MnPtNi<sub>2</sub> (Cmmm) | MACE-MPA-0 (machine-learned potential) (remark: not the ground state; without LO-TO splitting) | maximum zone-center phonon frequency (no LO-TO splitting) 265 1/cm
GeSiO<sub>2</sub>S<sub>2</sub> (C2) | SevenNet-l3i5 (machine-learned potential) | bulk modulus K 30 GPa
Ru<sub>2</sub>B<sub>3</sub> (P6<sub>3</sub>/mmc), +1% isotropic strain within the (0001) plane | GGA-PBEsol (remark: without LO-TO splitting) | maximum zone-center phonon frequency (no LO-TO splitting) 720 1/cm
ordered Si<sub>2.5</sub>Ge<sub>0.5</sub>Sb<sub>4</sub> (Pm), +3% uniaxial deformation along [100], cell otherwise fixed | LDA (remark: doubtful) | electronic DOS in a window of about ±0.4 eV centered on the Fermi energy 0.309 states/eV per atom
K<sub>5</sub>NBr<sub>2</sub> (P4/mmm) | SevenNet-0 (machine-learned potential) (remark: without LO-TO splitting) | maximum zone-center phonon frequency (no LO-TO splitting) 170 1/cm
TaNbO5 (Pmm2), +1% uniaxial strain along [001] | GGA-PBE | electron effective mass 0.63 m₀
Cu<sub>2</sub>ScAlO<sub>4</sub> (P-3m1), using the Cu<sub>2</sub>GaAlO<sub>4</sub> cell parameters | SCAN | calculated E<sub>g</sub>^dir 2.204 eV
ScGa<sub>2</sub>Al<sub>2</sub>N<sub>5</sub> (R3m), 2.5 GPa | GGA-PBEsol | (V − V<sub>0</sub>)/V<sub>0</sub> -1.338 %
NbWMoSi6 (Imm2), at 4 GPa | r²SCAN | electronic DOS in a window of about ±0.2 eV centered on the Fermi energy 0.231 states/eV per atom
GdAsP<sub>2</sub> (C2/m) | PBE+U | largest single-site spin moment (m<sub>max</sub>) 6.920 μB
SrMgNi<sub>4</sub>O<sub>8</sub> (I-4m2), ferromagnetic (100) planes stacked antiferromagnetically | PBEsol+U | largest single-site spin moment (m<sub>max</sub>) 0.897 μB
MgCdSSe (R3m), +2.4% uniaxial strain along [0001] | GGA-PBEsol | strain averaged over the two transverse directions -0.710 %
YInSe2Cl2, sheet, on the lattice of YInTe2Cl2 | HSE06@PBE | calculated E<sub>g</sub>^dir 3.266 eV
Re<sub>2</sub>N<sub>3</sub>F<sub>3</sub> (C2), +0.75% uniaxial strain parallel to [001] | GGA-PBEsol (remark: doubtful) | electronic DOS in a window of about ±0.2 eV centered on the Fermi energy 0.125 states/eV per atom
FePt<sub>3</sub> (P4/mmm) | SevenNet-0 (machine-learned potential) | V/N 14.6 Å³ per atom [observed: FePt3 (Pm-3m): volume = 14.42 Å³/atom (diffraction)]
ZrZn<sub>2</sub>In (P4/mmm) | rSCAN | electronic DOS in a window of about ±0.2 eV centered on the Fermi energy 0.320 states/eV per atom | mean Fermi velocity ⟨v<sub>F</sub>⟩ 6.506 10⁵ m/s